First-principles data

| compound | symmetry | system | functional | remark | result | experiment |
|---|---|---|---|---|---|---|
| ScRuZn5 | No. 123 | - | r²SCAN | - | ρ_calc 6.758 g/cm3; average nearest-neighbor distance 2.607 Å; lattice parameter a 4.339 Å; lattice parameter c 6.172 Å; average Zn-site bond length (first coordination sphere) 2.848 Å | - |
| Ag2In2GaSn3 | No. 21 | (100) in-plane biaxial strain of +2% | HSEsol | doubtful: it relaxed to a cell whose proportions differ from the given one's by over 8% | theoretical bandgap 0.00 eV | - |
| ZrN2O6F2 | P-3m1 | - | vdW-DF-C09 | - | theoretical minimum direct band gap 2.302 eV | - |
| Au8In | No. 139 | - | PET-OMat-S (machine-learned potential) | - | c44 16.21 GPa; ν (Hill average) 0.455; longitudinal acoustic velocity (polycrystalline average) 2.861 km s⁻¹; polycrystalline shear wave velocity 0.825 km s⁻¹; Debye temperature derived from elastic moduli 106.2 K | - |
| Ag2CdGeSe2Te2 | Fmm2 | - | SevenNet-0 (machine-learned potential) | - | bulk modulus B_0 40 GPa | - |
| C14H20CuF12N2O2 | No. 13 | - | rVV10 | - | mean atomic volume 9.5 Å³ per atom | volume 10.31 Å³/atom (295 K, diffraction) |
| Sc2MnRh3 | No. 164 | - | r²SCAN | - | lattice parameter a 4.471 Å; lattice parameter c 5.450 Å; ρ_calc 7.984 g/cm3; average nearest-neighbor distance 2.687 Å | - |
| ScAgSe2 | No. 164 | - | AM05 | - | harmonic average of the effective mass of holes over crystal directions 0.251 m_0 | - |